Simulation summary

DFT-r2SCAN gives TlGaO2 [Ima2] a lattice constant a of 5.781 angstrom, a lattice parameter b of 8.068 angstrom and a unit cell dimension c of 5.386 angstrom. DFT-r2SCAN gives Rb3Na2AuSb2 [#166] a lattice constant a of 5.801 angstrom, a unit cell dimension c of 28.32 angstrom, a calculated density of 4.484 g/cc, an average distance from each atom to its closest neighbor of 3.179 angstrom and a closest atom–atom distance of 2.678 angstrom. DFT-r2SCAN predicts that Pb3S2Te [#15] has a lattice constant a of 7.516 angstrom, a lattice parameter b of 13.22 angstrom and a unit cell dimension c of 7.581 angstrom. DFT-r2SCAN predicts that As substituting for Te in Pb7S6Te [R-3m] (1 in 4) has a lattice constant a of 4.269 angstrom, a unit cell dimension c of 72.96 angstrom, a mean dopant–neighbour distance over the 6 closest atoms of 2.999 angstrom and a ΔV/V (per-atom volumes) of -1.074 %. DFT-r2SCAN predicts that Ti4Pd [I4/mmm] has a lattice constant a of 3.087 angstrom and a unit cell dimension c of 17.29 angstrom. DFT-r2SCAN gives Al substituting for Ga in Ti4Ru5Ga [P4/mmm] (1 in 4) a lattice constant a of 3.063 angstrom, a unit cell dimension c of 15.16 angstrom, a mean dopant–neighbour distance over the 14 closest atoms of 2.799 angstrom and a ΔV/V (per-atom volumes) of -0.058 %. DFT-r2SCAN predicts that BaAl2Sn2 [#129] has a lattice constant a of 5.112 angstrom, a unit cell dimension c of 10.56 angstrom, a calculated density of 5.158 g/cc, an average distance from each atom to its closest neighbor of 2.978 angstrom and a closest atom–atom distance of 2.757 angstrom. DFT-r2SCAN gives Hg substituting for Sc (site 2 of 4) in Sr3Sc4O9 [R3] (1 in 8) a lattice constant a of 5.712 angstrom, a unit cell dimension c of 23.76 angstrom, a mean dopant–neighbour distance over the 6 closest atoms of 2.339 angstrom and a ΔV/V (per-atom volumes) of 2.114 %. DFT-r2SCAN predicts that Ba substituting for Cs in Cs2CaF4 [I4/mmm] (1 in 10) has a lattice constant a of 4.523 angstrom, a unit cell dimension c of 14.80 angstrom, a mean dopant–neighbour distance over the 9 closest atoms of 2.817 angstrom and a ΔV/V (per-atom volumes) of 1.036 %. DFT-r2SCAN gives Sc4CS3 [I4/mmm] a lattice constant a of 5.093 angstrom, a unit cell dimension c of 10.25 angstrom, a calculated density of 3.598 g/cc, an average distance from each atom to its closest neighbor of 2.429 angstrom and a closest atom–atom distance of 2.224 angstrom. DFT-r2SCAN gives the Nb_Sn defect in rock salt tin telluride (1 in 16) a lattice constant a of 6.337 angstrom, a mean dopant–neighbour distance over the 6 closest atoms of 3.000 angstrom and a ΔV/V (per-atom volumes) of -1.558 %. DFT-r2SCAN predicts that InGa3As3Sb [#6] has a lattice constant a of 6.863 angstrom, a lattice parameter b of 4.151 angstrom and a unit cell dimension c of 7.220 angstrom. DFT-r2SCAN predicts that In6NP2As3 [#1] has a lattice constant a of 4.129 angstrom, a lattice parameter b of 7.191 angstrom and a unit cell dimension c of 10.95 angstrom. DFT-r2SCAN predicts that O substituting for N (next to 5 Ti and 1 Zr) in HfZr3Ti4N4 [Pm] (1 in 8) has a lattice constant a of 5.184 angstrom, a lattice parameter b of 3.158 angstrom, a unit cell dimension c of 10.35 angstrom, a mean dopant–neighbour distance over the 6 closest atoms of 2.155 angstrom and a ΔV/V (per-atom volumes) of 0.018 %. DFT-r2SCAN predicts that Mo3FeS4 [P-1] has a lattice constant a of 6.480 angstrom, a lattice parameter b of 6.523 angstrom, a unit cell dimension c of 6.531 angstrom, a calculated density of 5.767 g/cc, an average distance from each atom to its closest neighbor of 2.408 angstrom and an average bond length from Mo to its 9 closest atoms of 2.567 angstrom. Experimentally, it has a = 6.502, b = 6.466, c = 6.481 Å (diffraction structure determination, on the paper's own axes). DFT-r2SCAN gives HfTi2V2N5 [#139] a lattice constant a of 3.008 angstrom and a unit cell dimension c of 21.43 angstrom. DFT-r2SCAN predicts that Ti4Ru5Ge [#123] has a lattice constant a of 3.062 angstrom, a unit cell dimension c of 15.17 angstrom, a calculated density of 8.983 g/cc, an average distance from each atom to its closest neighbor of 2.637 angstrom and a closest atom–atom distance of 2.608 angstrom. DFT-r2SCAN gives the Cd_Mg defect (site 4 of 7) in Mg14YSn [#38] (1 in 42) a lattice constant a of 10.37 angstrom, a lattice parameter b of 6.307 angstrom, a unit cell dimension c of 11.34 angstrom, a mean dopant–neighbour distance over the 12 closest atoms of 3.181 angstrom and a ΔV/V (per-atom volumes) of -0.397 %. DFT-HSE06 predicts that Ge substituting for S (site 3 of 3) in Cu2CdSiS4 [Pmn21] (12.5% Ge) has a lattice constant a of 7.893 angstrom, a lattice parameter b of 6.472 angstrom, a unit cell dimension c of 6.258 angstrom, a mean dopant–neighbour distance over the 4 closest atoms of 2.502 angstrom and a ΔV/V (per-atom volumes) of 2.294 %. DFT-r2SCAN gives FeCoPt4Ni4 [#99] a lattice constant a of 2.699 angstrom, a unit cell dimension c of 17.59 angstrom, a calculated density of 14.64 g/cc, an average distance from each atom to its closest neighbor of 2.570 angstrom and a closest atom–atom distance of 2.451 angstrom. DFT-PBEsol predicts that MnFeCoNi [#119] has a lattice constant a of 3.461 angstrom, a unit cell dimension c of 6.918 angstrom, a calculated density of 9.154 g/cc, an average distance from each atom to its closest neighbor of 2.447 angstrom and a closest atom–atom distance of 2.447 angstrom. DFT-HSE06 predicts that Ba2Ta2O7 [#12] has a lattice constant a of 7.929 angstrom, a lattice parameter b of 10.59 angstrom, a unit cell dimension c of 5.510 angstrom, a calculated density of 5.492 g/cc, an average distance from each atom to its closest neighbor of 1.992 angstrom and an angle β between the conventional lattice vectors a and c of 102.0 deg. DFT-r2SCAN predicts that In2GaPSb2 [#156] has a lattice constant a of 4.383 angstrom, a unit cell dimension c of 10.77 angstrom, a calculated density of 5.317 g/cc, an average distance from each atom to its closest neighbor of 2.619 angstrom and a closest atom–atom distance of 2.553 angstrom. DFT-r2SCAN gives ZrTa4C5 [#139] a lattice constant a of 3.187 angstrom and a unit cell dimension c of 22.53 angstrom. DFT-r2SCAN predicts that AgTlVF6 [F-43m] has a lattice constant a of 8.510 angstrom. DFT-PBEsol predicts that S substituting for B in TbIr3B2 [P6/mmm] (1 in 12) has a lattice constant a of 5.409 angstrom, a unit cell dimension c of 3.172 angstrom, a mean dopant–neighbour distance over the 6 closest atoms of 2.387 angstrom and a ΔV/V (per-atom volumes) of 1.761 %. DFT-r2SCAN gives the Pb_Sn defect (site 1 of 2) in In5Sn3 [#123] (8.33% Pb) a lattice constant a of 3.501 angstrom, a unit cell dimension c of 17.58 angstrom and a ΔV/V (per-atom volumes) of 0.939 %. DFT-PBEsol predicts that FePt2Zn [P4/mmm] has a lattice constant a of 2.766 angstrom, a unit cell dimension c of 7.165 angstrom, a calculated density of 15.50 g/cc, an average distance from each atom to its closest neighbor of 2.644 angstrom and a closest atom–atom distance of 2.637 angstrom. DFT-r2SCAN predicts that CoNi5 [#38] has a lattice constant a of 4.030 angstrom, a lattice parameter b of 2.448 angstrom and a unit cell dimension c of 12.82 angstrom. DFT-r2SCAN predicts that the Zr_Hf defect (site 1 of 3) in Hf5Rh4Zn [#123] (1 in 20) has a lattice constant a of 3.313 angstrom, a unit cell dimension c of 15.78 angstrom, a mean dopant–neighbour distance over the 14 closest atoms of 3.017 angstrom and a ΔV/V (per-atom volumes) of 0.122 %. DFT-r2SCAN predicts that the Mg_Zn defect in Zr2AuZn [#139] (1 in 8) has a lattice constant a of 4.281 angstrom, a unit cell dimension c of 8.317 angstrom, a mean dopant–neighbour distance over the 12 closest atoms of 3.036 angstrom and a ΔV/V (per-atom volumes) of 0.918 %. DFT-r2SCAN gives the Ga_Si defect (9-fold site) in LaPd6Si4 [#187] (1 in 12) a lattice constant a of 7.097 angstrom, a unit cell dimension c of 3.994 angstrom, a mean dopant–neighbour distance over the 9 closest atoms of 2.593 angstrom and a ΔV/V (per-atom volumes) of 0.505 %.